Computed values

With r2SCAN meta-GGA, we obtain for Cu4Zn3 in Immm a cell volume per atom of 12.3 Å^3/atom.

Calculations on MnAl2Te4 in I-4 with r2SCAN+rVV10 yield a cell volume per atom of 31.4 Å^3/atom.

Calculations on SrScMg2 in P4/mmm with r2SCAN meta-GGA yield a cell volume per atom of 29.3 Å^3/atom.

Calculations on V2Ag3Sb4 in P63/mmc with r2SCAN meta-GGA yield a cell volume per atom of 21.3 Å^3/atom.

With r2SCAN+U, we obtain for AgMn6(P3O10)(P2O7)2 in P21/m a cell volume per atom of 11.8 Å^3/atom. In the lab, AgMn6(P3O10)(P2O7)2 (P21/m) shows a volume of 12.21 Å³/atom (diffraction).

With r2SCAN+rVV10, we obtain for Rb2KGdI6 in C2 a cell volume per atom of 48.6 Å^3/atom.

Calculations on Ta3GeC in Cmcm with r2SCAN meta-GGA yield a cell volume per atom of 14.5 Å^3/atom.

Calculations on FeRhPdCu in F-43m with r2SCAN meta-GGA yield a cell volume per atom of 13.2 Å^3/atom.